TaSe4 (space group P4/mcc) by MN12-SX → calculated band gap 0.00 eV
C15 Cr₂Nb (space group Fd3̄m) by DFT (r2SCAN) → lattice constant a 6.914 Å, density 7.914 g/cm³, mean distance to the nearest neighbour 2.585 Å, shortest distance from Nb to its first shell of neighbours 2.866 Å, longest distance from Nb to its first shell of neighbours 2.994 Å; vs measured: a = 6.99 Å, density = 7.7 g/cm³